Calculated properties

At the PBE level, ZrBrCl (space group P4/nmm) shows a DOS near E_F (about ±0.2 eV) of 1.557 states/eV per atom.

At the r2SCAN level, MgSc2GeO6 (space group P21/c) (at a pressure of 15 GPa) shows a longest O–neighbour distance in the first coordination sphere of 2.295 Å and a change in cell volume of -6.727 %.

At the PBE+U level, EuRu4P2 (space group P42/mnm) shows a V/N of 15.5 A^3/atom.

At the MACE-MPA-0 (machine-learned potential) level, ScLaSi2O7 (space group C2) shows a min. optical phonon freq. at Γ (imag. as negative) of 79.08 1/cm.

At the GFN1-xTB (tight binding) level, ordered Ge0.375Si0.625 (space group Cm) (biaxially strained by +1.5% in the (100) plane) shows a strain-induced change in total energy of 4.778 meV atom⁻¹ and an average in-plane stress (σ_xx + σ_yy)/2 (tensile > 0) of 2.095 GPa.

According to PET-OMat-S (machine-learned potential), Co8BN (space group P-42m) has a min. optical phonon freq. at Γ (imag. as negative) of -121.0 1/cm.

At the PBEsol level, Sc3TiN4 (space group Pm-3m) (ε_[111] = +3%, uniaxial) shows a strain-induced change in total energy of 12.54 meV atom⁻¹ and a σ_uniaxial (tensile > 0) of 12.74 GPa.

According to PBEsol, ZnMn3O7 (space group R-3) (biaxially strained by +1% in the (0001) plane) has a lattice parameter a of 7.582 Å, a c lattice constant of 14.17 Å, a density ρ of 4.834 g/cm³, a mean NN distance of 1.881 Å, a shortest O–neighbor distance in the first coordination shell of 1.851 Å and a longest O–neighbour distance in the first coordination sphere of 1.970 Å. When unstrained ZnMn3O7 (R-3) is measured, a = 7.55, c = 14.22 Å (X-ray diffraction).

At the WC level, rock-salt HgTe (space group Fm-3m) (at 0.5 GPa) shows a V/N of 26.9 A^3/atom. When HgTe (F-43m) at ambient pressure is measured, the volume is 34.01 Å³/atom (diffraction).

At the rSCAN level, Sr2ZrNbO6 (space group P4/mmm) shows a DOS near E_F (about ±0.2 eV) of 0.226 states/eV per atom.

At the MACE-MPA-0 (machine-learned potential) level, LiZn3SbO6 (space group R-3c) shows a V/N of 12.1 A^3/atom.

According to GFN1-xTB (tight binding), ordered In0.2Al0.8P (space group R3m) has a K_0 of 69 GPa.

According to LDA, GaN (space group Fmm2) (remark: without LO-TO splitting) has a top zone-centre optical mode of 746 1/cm. Experimentally, GaN (F-43m) has a highest zone-centre phonon of 552 cm⁻¹.

According to rev-vdW-DF2, Pb3Ta3C4Ge2 (space group P3m1) (constrained to the Sn3Ta3C4Ge2 lattice) has a mean NN distance of 2.194 Å and an average distance from the Pb site to its first coordination shell of 2.296 Å.

At the PBEsol level, IrRh2Sn (space group I4/mmm) (ε_[001] = +3.6%, uniaxial) shows a DOS near E_F (about ±0.2 eV) of 1.194 states/eV per atom, an average electron speed at the Fermi level of 2.227 10⁵ m/s, a strain-induced change in total energy of 13.73 meV atom⁻¹ and a σ_uniaxial (tensile > 0) of 8.313 GPa.

According to HSE06@PBE, NaOH (space group Pbcm) (-0.75% biaxial strain in the (010) plane) has a calculated minimum direct band gap of 5.288 eV.

According to LDA, MnS (space group R-3m) (+3.6% equibiaxial strain in (0001), other strain components zero) (remark: doubtful) has an electron effective mass m* of 0.90 m0.

At the BLYP+D3 level, Cd2ZnTe3 (space group Cm) (ε_[001] = +0.5%, uniaxial) shows a V/N of 33.8 A^3/atom.

At the MACE-MPA-0 (machine-learned potential) level, Fe3IrPt3Ni (space group P2/m) shows a formation energy from the elements of -0.09 eV per atom.

According to PBE0@PBE, Li2PNbS6 (space group R3) has a calculated minimum direct band gap of 2.318 eV.

At the r2SCAN+D3(BJ) level, Ga3P2As (space group P3m1) shows a formation energy from the elements of -0.48 eV per atom.

According to PBE, RbAgI2 (space group P-3m1) has a calculated band gap E_g of 2.15 eV.

At the PBEsol level, SnSi2 (space group I4/mmm) shows a DOS near E_F (about ±0.2 eV) of 0.456 states/eV per atom and an average electron speed at the Fermi level of 12.53 10⁵ m/s.

According to GW (G₀W₀@PBEsol), CuGaCl4 (space group Cmmm) has a calculated band gap E_g of 1.05 eV.